Computed values

LDA gives Pt2NiZn [I4/mmm] (no spin) (remark: doubtful: it includes the strain energy of another functional's geometry) an E − E(FM start) of -6.44 meV per Ni atom. HSE12s gives tetragonal Ti4Ru2NiAl9 [P4mm, no. 99] a mean atomic volume of 15 Å³/atom. r²SCAN gives MnCo2InN [P4/mmm] (+1.6% uniaxial strain along [001]) a N(E) within ~0.2 eV of E_F of 0.468 states/eV per atom, a degree of spin polarisation around E_F of -53.63 % and a maximum local spin moment of 3.365 Bohr magnetons. PBEsol predicts that cubic ScNbMnFe [F-43m, no. 216] has a cell length a of 6.086 Å, a ρ_calc of 7.328 g/cm3 and an average nearest-neighbor distance of 2.635 Å. HSE06 predicts that rhombohedral Cd5Zn2Te7 [R3m, no. 160] has a computed minimum vertical band gap of 1.560 eV. rev-vdW-DF2 predicts that WTa3Te8 [P-6m2] (at 8 GPa) has a mean atomic volume of 23 Å³/atom. PBEsol gives tetragonal PtS [P4_2/m, no. 84] (+1.5% shear strain between [100] and [001]) a computed band gap E_g of 0.2 eV. Measurements on PtS (tetragonal, B17, P42/mmc) find a band gap of 0.64 eV (polycrystal, thermal gap, p-type). LDA gives monoclinic Y2Co2CIn2 [C2/m, no. 12] a N(E) within ~0.2 eV of E_F of 0.638 states/eV per atom. rSCAN gives ε-Fe2N-type W2C a N(E) within ~0.2 eV of E_F of 0.550 states/eV per atom. PBEsol predicts that Ba2Ru2O7 [Fd-3m] has a mean atomic volume of 14 Å³/atom. r²SCAN+rVV10 predicts that monoclinic SrGe2I6 [C2/m, no. 12] (-2% biaxial strain in the (001) plane) has a cell length a of 18.24 Å, a lattice constant b of 4.292 Å, a unit cell dimension c of 9.064 Å, a ρ_calc of 4.748 g/cm3, an average nearest-neighbor distance of 3.024 Å and a shortest center-to-vertex distance in the I coordination polyhedron of 2.960 Å. optB88-vdW predicts that PbZrO3 [Amm2] has a mean atomic volume of 15 Å³/atom. When it is measured, the volume is 14.36 Å³/atom (diffraction). r²SCAN predicts that monoclinic Sc2FeRu3C2P2 [Cm, no. 8] (-1.6% biaxial strain in the (100) plane) has a longest Sc bond length in the first coordination shell of 2.495 Å and a strain perpendicular to the (100) plane of 1.757 %. rev-vdW-DF2 predicts that monoclinic CaLaY2Te4 [P2/m, no. 10] (-0.8% uniaxial strain along [001]) has a mean atomic volume of 31 Å³/atom. PBEsol predicts that tetragonal Rb2SrF2I2 [I4/mmm, no. 139] has a ΔH_f of -2.5 eV per atom. r²SCAN predicts that orthorhombic Tl2Mn3Se4 [Fmmm, no. 69] (remark: not the ground state) has a magnetic moment of 1.1 μB/atom.